Calculated properties

With PBEsol, we obtain for tetragonal BLiO$_{4}$Si (I$\bar{4}$, #82) (compare: elements) a PBEsol equilibrium volume of 9.46 Å³ per atom and a formation energy calculated with the PBEsol functional of -2.647 eV/atom. When it is measured, the volume is 9.29 Å³/atom (diffraction).
Calculations on tetragonal copper indium telluride (I$\bar{4}$2d, #122) with the relaxation of a second structure type (r²SCAN+rVV10) yield a DFT band gap change on transformation to the α-NaFeO$_{2}$-type structure of -0.46 eV and a V(α-NaFeO$_{2}$ type)/V(original phase) − 1 of -18.0 %.